First-principles data

formula	space group	lab value	functional	remark	result
Ba3Cr2O8	R-3m	a = 5.742, c = 21.387 Å (rhombohedral R-3m, hexagonal axes, 300 K, hexagonal setting, powder neutron diffraction)	r2SCAN+rVV10	-	a-axis lattice constant 5.706 Å; c-axis lattice parameter 21.327 Å
calcite-type FeCO3	-	a = 4.72, c = 15.46 Å (siderite, about 95% FeCO3)	vdW-DF3-opt2	-	a-axis lattice constant 4.682 Å; c-axis lattice parameter 15.065 Å
ZnMoO4	P-1	-	r2SCAN+D3	D3 may have made this false	a-axis lattice constant 6.927 Å; lattice parameter b 8.315 Å; c-axis lattice parameter 9.623 Å; angle between the b and c axes 96.50 °; lattice parameter β 107.08 °; angle between the a and b axes 101.57 °
MnP-type PtGe	Pnma	a = 5.732, b = 3.701, c = 6.088 Å (diffraction, on the paper's own axes)	AM05	-	a-axis lattice constant 5.718 Å; lattice parameter b 3.701 Å; c-axis lattice parameter 6.076 Å